compound	space group	method	volume [Å³/atom]	expt.
IrN2Zr2	I4/mmm, no. 139	DFT-r2SCAN	12.7	-
ordered Na1.25Li0.75O	P-42m, no. 111	vdW-DF3-opt2	11.1	-
Na2AuP	Cmcm	optB86b-vdW	21.4	-
erlichmanite (OsS2)	-	DFT-HSE06	14.7	volume 14.79 Å³/atom (diffraction)
N2Sr4Te	C2/m, no. 12	DFT-r2SCAN	29.4	-
CaLaGaO4	Pnma	DFT-r2SCAN	15.5	CaLaGaO4 (Pna21): volume 15.49 Å³/atom (diffraction)
AlF6Tl3	Fm-3m, no. 225	DFT-HSE06	18.1	-
Ca2AcCu3O6	C2/m	r2SCAN+rVV10	12.6	-
Pt3SiY4	Pmc2_1, no. 26	DFT-r2SCAN	22.3	-
GeLiSbTe3	P3_1, no. 144	r2SCAN+rVV10	28.4	-
InSe2Zr	P-3m1, no. 164	DFT-r2SCAN	25.6	-
LiNiZn	Imm2	DFT-PBEsol	11.8	-